Crystal	Space group	Case	Theory	Result	experimental value
TiSiO4	F-43m	at 6 GPa	PBE0	theoretical minimum direct band gap 7.113 eV	-
rhombohedral Ta₂N	R3̄m	-	PET-OMAD-S (machine-learned potential)	volume per atom 13.1 Å³ per atom	-
orthorhombic MnFeNi₂	Pmmm	-1.2% uniaxial deformation along [001]	PBE	unit-cell parameter a 2.624 Å; unit-cell parameter b 3.453 Å; lattice constant c 5.205 Å; calculated density 8.035 g/cc; average nearest-neighbor distance ⟨dNN⟩ 2.523 Å; d_min(Ni–first shell) 2.517 Å	-
trigonal ZrNb₃Mo₂C₃	P3m1	-	PBE	mean density of states in a window of roughly ±0.2 eV centred on EF 0.514 states/eV per atom	-
zinc-blende InSb	F-43m	-	PBEsol	Hill-averaged shear modulus GH 20.15 GPa; aggregate Young's modulus Y (VRH) 52.18 GPa; C11 60.66 GPa; C12 33.29 GPa; C44 26.11 GPa; Hill-averaged Poisson ratio 0.295	shear modulus = 24.2 GPa (zincblende, isotropic polycrystal average), Young's modulus = 61.9 GPa (zincblende, isotropic polycrystal average), C11 = 67.2 GPa (single crystal, 298 K, adiabatic), C12 = 36.45 GPa (300 K, ultrasound), C44 = 30.2 GPa (single crystal, 300 K), Poisson's ratio = 0.298 (isotropic average of measured elastic constants)
Dy5Eu5Ge6	Amm2	-	PBE+U	volume per atom 28.2 Å³ per atom	-
BN	F-43m	-1.5% uniaxial strain along [111]	LDA	volume per atom 5.7 Å³ per atom	unstrained BN (F-43m): volume = 5.91 Å³/atom (diffraction)
orthorhombic HCoS₂	Cmcm	-	PET-OMat-S (machine-learned potential)	bulk modulus K 95 GPa	-